Simulation summary

trigonal NbMoInC (niobium molybdenum indium carbide) in P-3m1 by SevenNet-l3i5 (machine-learned potential) => bulk elastic modulus 162 GPa
C10H34N4Rb2O22P4 in P-1 by r²SCAN+D3(BJ) (remark: doubtful) => b-axis lattice constant 6.944 Å
rhombohedral MgCdHg2S4 (magnesium cadmium mercury sulfide) in R3m by GGA-PBEsol => C33 91.35 GPa, C44 14.61 GPa, ν (Hill average) 0.372, aggregate compressional wave velocity VP 3.818 km/s, polycrystalline shear wave velocity 1.724 km/s, Debye temperature (elastic) 199.0 K
tetragonal Rh3Ni3Ru2Al8 intermetallic in P4/mmm, biaxially strained by -0.5% in the (001) plane by HISS => density of states within about 0.4 eV of the Fermi energy 0.209 states/eV per atom, total energy per atom referenced to zero strain 0.752 meV per atom, average of the two in-plane principal stresses (tension taken as positive) -2.026 GPa
rhombohedral InBiSe2 (indium bismuth selenide) in R3m, [1-100] axis strained by +1.5%, remaining dimensions unchanged by TASK => effective mass of electrons 0.30 mₑ
trigonal Pb2CdBeS4 (lead cadmium beryllium sulfide) in P3m1 by GGA-PBEsol => mean atomic volume 25 Å³/atom
A15 Cr3Ge by mBEEF => computed electronic band gap 0.0 eV; vs experimental value: band gap 0 eV (A15, a metal, no gap)
MgBeSe2 in I-42d by MS2 => computed smallest valence-to-conduction band gap at the same k-point 3.230 eV
monoclinic ordered Hf0.25Ti0.75O2 in Cm, biaxially strained by -1% in the (100) plane by DFT-LDA => computed electronic band gap 2.3 eV
triclinic Ni2Pd2Au3In2 intermetallic in P-1, 57% unlike-species pairs, P-1 ordering by MACE-MPA-0 (machine-learned potential) => energy relative to the Cm ordering -7.718 meV per atom
trigonal Fr3HBr2 in P-3m1 by GGA-PBEsol => C33 16.06 GPa, C44 9.20 GPa, ν (Hill average) 0.282, aggregate compressional wave velocity VP 1.817 km/s, polycrystalline shear wave velocity 1.002 km/s, Debye temperature (elastic) 94.31 K
coesite (SiO2) in C2/c by non-SCC DFTB (tight binding) => mean atomic volume 11 Å³/atom; vs experimental value: volume 11.45 Å³/atom (diffraction)